Simulation summary

Task: estimate the r2SCAN meta-GGA result for Mg4ZnO5 (R-3m).
Answer: lattice constant a 2.984 Å, lattice constant c 36.49 Å, density 4.295 g/cm³ and mean distance to the nearest neighbour 2.103 Å

Task: estimate the r2SCAN meta-GGA result for NbCoMo4 (Cmm2).
Answer: lattice constant a 3.237 Å, lattice constant b 4.317 Å, lattice constant c 12.93 Å, density 9.845 g/cm³, mean distance to the nearest neighbour 2.588 Å and shortest distance from Co to its first shell of neighbours 2.473 Å

Task: estimate the r2SCAN meta-GGA result for ZrSi2 (Cmcm) (-2% biaxial strain parallel to (001)).
Answer: lattice constant a 3.615 Å, lattice constant b 14.57 Å, lattice constant c 3.706 Å, density 5.018 g/cm³, mean distance to the nearest neighbour 2.562 Å and shortest distance from Zr to its first shell of neighbours 2.701 Å
When ZrSi2 (Cmcm) is measured, a = 3.698, b = 14.761, c = 3.665 Å (X-ray powder diffraction, on the paper's own axes). When unstrained ZrSi2 (C49, Cmcm) is measured, the density is 4.9 g/cm³ (x-ray).

Task: estimate the r²SCAN+D3(BJ) result for HfSn2SSe5 (P3m1).
Answer: lattice constant a 3.777 Å, lattice constant c 18.58 Å, density 6.098 g/cm³ and mean distance to the nearest neighbour 2.666 Å

Q: What does r2SCAN meta-GGA give for monoclinic Ba2BiSbO6?
A: The lattice constant a is 10.46 Å, the lattice constant b is 6.041 Å, the lattice constant c is 6.094 Å, the density is 7.410 g/cm³, the mean distance to the nearest neighbour is 2.180 Å and the β of the conventional cell is 125.3 °.

Task: estimate the HSE06 hybrid DFT result for Cu2HgBrCl2I (P1) (-0.8% biaxial strain in the (001) plane).
Answer: lattice constant a 5.848 Å, lattice constant b 5.899 Å, lattice constant c 6.898 Å, density 5.059 g/cm³, mean distance to the nearest neighbour 2.439 Å and shortest distance from Cl to its first shell of neighbours 2.325 Å

Task: estimate the HSE06+D3 result for CO2 (Pa-3) (at 6 GPa).
Answer: lattice constant a 5.129 Å, density 2.167 g/cm³, mean distance to the nearest neighbour 1.158 Å, shortest distance from C to its first shell of neighbours 1.158 Å, longest distance from C to its first shell of neighbours 1.158 Å and change in volume -25.72 %
As measured, CO2 (cubic, Pa-3) at ambient pressure has a = 5.641 Å. As measured, CO2 (solid, Pa-3) at ambient pressure has a density of 1.56 g/cm³ (solid).

Task: estimate the r2SCAN meta-GGA result for SrZrO3 (R-3c).
Answer: lattice constant a 5.837 Å, lattice constant c 14.18 Å, density 5.402 g/cm³ and mean distance to the nearest neighbour 2.181 Å
In experiments on SrZrO3 (Pnma), the density is 5.45 g/cm³.

Task: estimate the r2SCAN meta-GGA result for Pb3Sn3Se2Te4 (C2/m).
Answer: lattice constant a 19.61 Å, lattice constant b 4.472 Å, lattice constant c 9.011 Å, density 7.127 g/cm³, mean distance to the nearest neighbour 3.083 Å and β of the conventional cell 103.9 °

Q: What does r2SCAN meta-GGA give for AuAl (P4/nmm)?
A: The lattice constant a is 3.565 Å, the lattice constant c is 5.265 Å, the density is 11.11 g/cm³, the mean distance to the nearest neighbour is 2.571 Å and the mean distance from Au to its 6 nearest neighbours is 2.661 Å.
In the lab, AuAl (distorted MnP (B31) type, P21/m) shows a density of 11 g/cm³ (X-ray density, Guinier X-ray diffraction).

Q: What does r2SCAN meta-GGA give for GaAl3As2PSb (Cm)?
A: The lattice constant a is 8.128 Å, the lattice constant b is 8.135 Å, the lattice constant c is 5.744 Å, the density is 3.963 g/cm³, the mean distance to the nearest neighbour is 2.451 Å and the β of the conventional cell is 90.05 °.

Task: estimate the r2SCAN meta-GGA result for Ti4RuPd (P4/mmm) (-1% biaxial strain parallel to (001)).
Answer: lattice constant a 3.048 Å, lattice constant c 9.916 Å, density 7.192 g/cm³, mean distance to the nearest neighbour 2.682 Å, shortest distance from Ru to its first shell of neighbours 2.641 Å and longest distance from Ru to its first shell of neighbours 2.641 Å

Task: estimate the r2SCAN meta-GGA result for ZrZnIn2 (P4/mmm).
Answer: lattice constant a 4.320 Å, lattice constant c 4.287 Å, density 8.016 g/cm³, mean distance to the nearest neighbour 3.043 Å and mean distance from In to its 12 nearest neighbours 3.047 Å

Task: estimate the rVV10 result for Sn2TiSe4Te2 (C2/m) (P = 6 GPa).
Answer: lattice constant a 12.96 Å, lattice constant b 3.716 Å, lattice constant c 9.386 Å, density 6.384 g/cm³, mean distance to the nearest neighbour 2.686 Å and shortest distance from Te to its first shell of neighbours 2.932 Å

Q: What does r2SCAN meta-GGA give for AlN (R3m) (at 5 GPa)?
A: The lattice constant a is 3.071 Å, the lattice constant c is 37.36 Å, the density is 3.346 g/cm³, the mean distance to the nearest neighbour is 1.875 Å, the shortest distance from N to its first shell of neighbours is 1.873 Å and the longest distance from N to its first shell of neighbours is 1.884 Å.
Experimentally, AlN (P63mc) at ambient pressure has a density of 3.25 g/cm³ (ceramic).

Q: What does r2SCAN meta-GGA give for Ta6O (C2/m) (-2.4% biaxial strain parallel to (001))?
A: The lattice constant a is 4.760 Å, the lattice constant b is 9.411 Å, the lattice constant c is 4.987 Å, the density is 16.46 g/cm³, the mean distance to the nearest neighbour is 2.157 Å and the shortest distance from Ta to its first shell of neighbours is 2.055 Å.

Task: estimate the GGA-PBEsol result for rhombohedral BaTiO3 (R3m).
Answer: lattice constant a 5.635 Å, lattice constant c 6.923 Å, density 6.102 g/cm³, mean distance to the nearest neighbour 2.063 Å, shortest distance from Ba to its first shell of neighbours 2.760 Å and longest distance from Ba to its first shell of neighbours 2.888 Å
In the lab, it shows a = 5.656, c = 6.951 Å (rhombohedral, hexagonal axes). In the lab, BaTiO3 (P4mm) shows a density of 5.9 g/cm³ (single crystal, given as specific gravity).

Task: estimate the GGA-PBEsol result for K3Sb (P63/mmc).
Answer: lattice constant a 6.020 Å, lattice constant c 10.69 Å, density 2.367 g/cm³ and mean distance to the nearest neighbour 3.510 Å
Measurements on K3Sb (P63/mmc) find a = 6.03, c = 10.69 Å (α) and a density of 2.35 g/cm³ (Na3As type).

Q: What does r²SCAN+D3(BJ) give for Ta2Se (P4/nmm) (-2.4% uniaxial strain along [110])?
A: The lattice constant a is 3.333 Å, the lattice constant c is 10.01 Å, the density is 13.18 g/cm³, the mean distance to the nearest neighbour is 2.678 Å, the shortest distance from Ta to its first shell of neighbours is 2.624 Å and the longest distance from Ta to its first shell of neighbours is 3.333 Å.
As measured, unstrained Ta2Se (P4/nmm) has a = 3.375, c = 9.832 Å (diffraction).

Task: estimate the HSE06 hybrid DFT result for LaBi2O4Br (P4/mmm).
Answer: lattice constant a 3.962 Å, lattice constant c 9.427 Å, density 7.865 g/cm³ and mean distance to the nearest neighbour 2.435 Å

Task: estimate the r2SCAN meta-GGA result for Al2B4N5As (R3).
Answer: lattice constant a 4.991 Å, lattice constant c 15.15 Å, density 3.692 g/cm³ and mean distance to the nearest neighbour 1.641 Å

Task: estimate the r2SCAN meta-GGA result for PdNi2Sn4 (R-3m) (at 12 GPa).
Answer: lattice constant a 4.032 Å, lattice constant c 26.07 Å, density 9.483 g/cm³, mean distance to the nearest neighbour 2.544 Å, shortest distance from Pd to its first shell of neighbours 2.576 Å and longest distance from Pd to its first shell of neighbours 2.692 Å

Task: estimate the r2SCAN meta-GGA result for Al2Se2Te (I41md) (at 2 GPa).
Answer: lattice constant a 7.180 Å, lattice constant c 10.49 Å, density 4.169 g/cm³, mean distance to the nearest neighbour 2.424 Å, shortest distance from Te to its first shell of neighbours 2.561 Å and longest distance from Te to its first shell of neighbours 2.561 Å

Task: estimate the GGA-PBEsol result for SrCaCu4Si4 (Cmmm) (remark: doubtful: the k-mesh, or the interpolation on it, may be too coarse).
Answer: lattice constant a 5.762 Å and lattice constant c 5.789 Å